C5H8NO3PS (P21/c): calculated and measured properties

Volume. Calculations give 10.16 Å³/atom with rVV10, 9.989 Å³/atom with r2SCAN+D3(BJ), 10.08 Å³/atom with HSE06+D3(BJ), 9.98 Å³/atom with r2SCAN+rVV10 and 10.25 Å³/atom with HSE06+D3. Measurements give 10.47 Å³/atom (180 K, diffraction).